First-principles data

Q: What does r2SCAN give for Ge1 Mo1 Ni1 [Pnma]?
A: The ΔH_f is -0.19 eV/atom.

Q: What does HSE06 give for Bi1 Cl6 K2 Li1 [R3]?
A: The lowest q = 0 optical phonon frequency ν_opt (minus sign if imaginary) is 33.28 cm^-1.

Q: What does r²SCAN+rVV10 give for Ca1 Ge3 S4 [Pm] (+2.4% biaxial strain in the (010) plane) (remark: doubtful: this method may have relaxed the cell to another structure than the given one)?
A: The V/N is 21.4 Å³ per atom.

Task: estimate the HSE06 result for Cu1 Hf1 Sc2 [P4/mmm].
Answer: V/N 20.6 Å³ per atom

Q: What does LDA give for YSb [P63/mmc] (remark: doubtful: it includes the strain energy of another functional's geometry)?
A: The ΔH_f is -1.10 eV/atom.
Experimentally, YSb (Fm-3m) has a formation enthalpy of -1.292 eV/atom (powder, high-temperature direct synthesis calorimetry).

Task: estimate the PET-OMAD-S (machine-learned potential) result for Au2 Y1 [I4/mmm].
Answer: ΔH_f -0.87 eV/atom
Experimentally, it has a formation enthalpy of -253.8 kJ/mol, or -0.8768 eV/atom (high-temperature direct synthesis calorimetry).

Q: What does HSE06+BSE give for C1 F1 La1 O3 [P6̄2m] (+1.2% shear strain between [0001] and [11-20]) (remark: doubtful)?
A: The ground-state direct-exciton binding energy is 1.602 eV, the lowest bright exciton energy is 5.548 eV and the refractive index at λ = 589 nm from the Bethe–Salpeter equation is 1.783.

Task: estimate the r2SCAN result for Ba3 S7 Sn2 [I4/mmm].
Answer: near-Fermi-level density of states (DOS, window half-width ≈ 0.4 eV) 0.319 states/eV per atom

Q: What does optB86b-vdW give for Cd1 Li1 O2 Rb1 [P3m1]?
A: The hole effective mass m_h* harmonically averaged over directions is 0.997 mₑ.

Q: What does HSE06 give for Ag1 Au4 Zr1 [F4̄3m]?
A: The lowest q = 0 optical phonon frequency ν_opt (minus sign if imaginary) is -37.26 cm^-1.

Task: estimate the PET-OMat-S (machine-learned potential) result for Co2 Nb1 Ru1 [P4/mmm].
Answer: stiffness matrix element C44 150.8 GPa, Poisson's ratio (Voigt–Reuss–Hill average) 0.282, longitudinal wave velocity of the polycrystalline aggregate 6.162 km s⁻¹, v_t (polycrystal) 3.396 km s⁻¹ and Debye characteristic temperature from elastic data 478.6 K

Task: estimate the LDA result for C1 V2 [P3̄m1] (+1% uniaxial strain along [0001]).
Answer: near-Fermi-level density of states (DOS, window half-width ≈ 0.2 eV) 0.548 states/eV per atom and mean magnitude of the group velocity on the Fermi surface 2.037 10⁵ m/s